WMo3S6Se2 in Pm, -0.5% uniaxial strain along [010]
functional: PBE+D3(BJ)
atomic volume: 17.9 Å3/atom

Ga2Al2SbPAs2 in No. 39, (010) biaxial strain, ε∥ = -4.5%, ε⊥ = 0
functional: PBEsol
theoretical VBM–CBM gap: 0.30 eV

niobium phosphide in No. 109, at 2.5 GPa
functional: MACE-MPA-0 (machine-learned potential)
remark: without LO-TO splitting
highest optical phonon frequency at Γ: 289 cm^-1
experiment: NbP (I41md) at ambient pressure: highest zone-centre phonon = 391 cm⁻¹ (single crystal, Raman at room temperature)

NaSb in P4/mmm
functional: PBE
electronic DOS in a window of about ±0.2 eV centered on the Fermi energy: 0.301 states/eV per atom
mean Fermi velocity ⟨vF⟩: 11.78 10⁵ m/s

PtPdSi in No. 216, (001) biaxial strain, ε∥ = +3%, ε⊥ = 0
functional: r2SCAN+rVV10
electronic DOS in a window of about ±0.2 eV centered on the Fermi energy: 0.415 states/eV per atom
mean Fermi velocity ⟨vF⟩: 7.308 10⁵ m/s

hafnium disilicide in No. 139
functional: SCAN
electronic DOS in a window of about ±0.2 eV centered on the Fermi energy: 0.585 states/eV per atom
mean Fermi velocity ⟨vF⟩: 6.156 10⁵ m/s
total energy with respect to the Cmcm structure: 263.3 meV/atom

WMo3S8 in No. 187
functional: WC
remark: doubtful: it includes the strain energy of another functional's geometry
heat of formation: -0.96 eV atom⁻¹

Sc3Al2InN6 in No. 2, P-1 ordering, 36% unlike pairs
functional: r2SCAN
density: 5.002 g/cm³
average nearest-neighbor distance: 2.096 Å
a-axis lattice constant: 5.390 Å
lattice parameter b: 6.910 Å
lattice parameter c: 7.618 Å